Computed values

DFT-r2SCAN predicts that AgCuSnF6 [P-31c] has an electric field gradient Vzz at Ag of 1.11 ×10²¹ V/m², an EFG asymmetry (Ag) of 0.00, an electric field gradient Vzz at Cu of 1.84 ×10²¹ V/m², an EFG asymmetry (Cu) of 0.00, an absolute value of the nuclear quadrupole coupling constant of copper of 9.81 MHz and a frequency of the uppermost Cu NQR line of 4.90 MHz.
DFT-r2SCAN gives Y₂FeRhGa₄ [#38] a C11 of 166 GPa, a C12 of 93.6 GPa, a C13 of 49.1 GPa, a C22 of 178 GPa, a C23 of 68.7 GPa and a C33 of 158 GPa.
DFT-r2SCAN predicts that Ti₄NiIr₃ [#139] has a bulk modulus K of 215 GPa.
r2SCAN+rVV10 predicts that Te₂Se [#160] has a theoretical slope of the minimum direct gap vs. ln(V/V0) of 1.79 eV and a bulk modulus of 26.0 GPa.
DFT-r2SCAN gives LaPd₅Si₂ [#71] a 5d-projected local density of states at the Fermi level per eV per lanthanum atom of 0.47, a 4f-projected local density of states at the Fermi level per eV per lanthanum atom of 0.060, a 4d-projected local density of states at the Fermi level per eV per palladium atom of 0.23 and a 3p-projected local density of states at the Fermi level per eV per silicon atom of 0.38.
DFT-r2SCAN gives Sr₂Pd₄InSb₃ [#115] a Sb 5s orbital occupancy per atom of 1.6, a normalized first moment of the occupied Sb 5s projected density of states about EF of -9.81 eV, a Sb 5p orbital occupancy per atom of 3.7 and a normalized first moment of the occupied Sb 5p projected density of states about EF of -3.25 eV.
DFT-r2SCAN predicts that AgZnCo₄Se₈ [#216] has a net magnetization of 0.00 μB per atom.
DFT-r2SCAN gives K₂SiH₅F [#107] a F 2p orbital occupancy per atom of 5.7 and a centre of gravity of the occupied F 2p states with respect to the top of the valence band of -5.13 eV.
DFT-r2SCAN predicts that Ti₅Sn [#189] has a mean atoms-in-molecules (AIM) basin volume for Ti of 15.9 Å³ and a mean atoms-in-molecules (AIM) basin volume for Sn of 27.4 Å³.
DFT-r2SCAN predicts that Ba₃SrSi₂O₈ [#164] has a Ba 5p orbital occupancy per atom of 5.9, a centre of gravity of the occupied Ba 5p states with respect to the top of the valence band of -10.74 eV, a Si 3p orbital occupancy per atom of 0.9, a centre of gravity of the occupied Si 3p states with respect to the top of the valence band of -3.25 eV, an O 2p orbital occupancy per atom of 5.3 and a centre of gravity of the occupied O 2p states with respect to the top of the valence band of -1.78 eV.
DFT-r2SCAN gives ErGa₆ [#125] an average net Bader charge per Er atom of 1.52 e and an average net Bader charge per Ga atom of -0.25 e.
DFT-HSE06 predicts that cadmium titanate (CdTiO₃) [#26] has a theoretical electronic band gap of 3.97 eV. Experiment gives CdTiO3 (Pnma) a band gap of 2.8 eV (powder, diffuse reflectance).
DFT-r2SCAN gives YNi₈In₃ [#160] a mean atoms-in-molecules (AIM) basin volume for Y of 13.5 Å³, a mean atoms-in-molecules (AIM) basin volume for Ni of 13.0 Å³ and a mean atoms-in-molecules (AIM) basin volume for In of 16.5 Å³.
r2SCAN+rVV10 gives Ca₆Bi₂P [#14] a 3d-projected local density of states at the Fermi level per eV per calcium atom of 0.12, a 6s-projected local density of states at the Fermi level per eV per bismuth atom of 0.006, a 6p-projected local density of states at the Fermi level per eV per bismuth atom of 0.045 and a 3p-projected local density of states at the Fermi level per eV per phosphorus atom of 0.018.
DFT-r2SCAN gives Ag₂CuP₄O₁₂ [#15] a valence-band effective DOS at 300 K of 7.7e+20 per cm³, an energy separation to the next valence band of the same spin of 0.00 eV and an energy separation between the spin-up and spin-down valence-band maxima of 0.01 eV.
DFT-r2SCAN gives ZnPt₂O₆ [#162] a mean atomic volume of 10.9 Å^3/atom.
r2SCAN+rVV10 gives Ca₂YScTe₄ [#10] a bulk modulus K of 54 GPa.
DFT-r2SCAN gives double perovskite Sr₂CaUO₆ a Pugh's ductility index (B/G) of 2.12, a longitudinal acoustic velocity of 5.46 km/s, a transverse speed of sound of 2.94 km/s, an average sound speed v_avg of 3.28 km/s, a θ_Debye of 394 K and a κ_min of 1.0 W/(m·K).
DFT-r2SCAN gives ThVO₄F [#12] an average net Bader charge per Th atom of 2.94 e, an average net Bader charge per V atom of 2.30 e, an average net Bader charge per O atom of -1.11 e and an average net Bader charge per F atom of -0.78 e.
DFT-r2SCAN gives HfNi₄Ga [#216] a 5d-projected local density of states at the Fermi level per eV per hafnium atom of 0.32, a 3d-projected local density of states at the Fermi level per eV per nickel atom of 0.59, a 4s-projected local density of states at the Fermi level per eV per gallium atom of 0.029 and a 4p-projected local density of states at the Fermi level per eV per gallium atom of 0.45.
DFT-r2SCAN gives Sr₂NiP₂ [#12] an average net Bader charge per Sr atom of 1.38 e, an average net Bader charge per Ni atom of -0.25 e and an average net Bader charge per P atom of -1.26 e.
DFT-r2SCAN predicts that Ba₂Al₂Si₃ [#12] has an unscreened Drude plasma frequency ħω_p of 1.79 eV, a lowest bare plasma energy over all polarisations of 1.08 eV, an energy of the lowest plasmon mode of 11.88 eV, an absorptance averaged over the solar spectrum in the opaque limit of 58 %, a visible light transmission (VLT) through a 10 nm film of 31 % and a hyperbolic bandwidth of 0.00 eV.
r2SCAN+U predicts that MnVO₃-I has an energy separation to the next valence band of the same spin of 0.00 eV.
r2SCAN+rVV10 gives LaAg8Te6 [R-3] a 4d-projected local density of states at the Fermi level per eV per silver atom of 0.10, a 5d-projected local density of states at the Fermi level per eV per lanthanum atom of 0.11, a 4f-projected local density of states at the Fermi level per eV per lanthanum atom of 0.13, a 5s-projected local density of states at the Fermi level per eV per tellurium atom of 0.004 and a 5p-projected local density of states at the Fermi level per eV per tellurium atom of 0.66.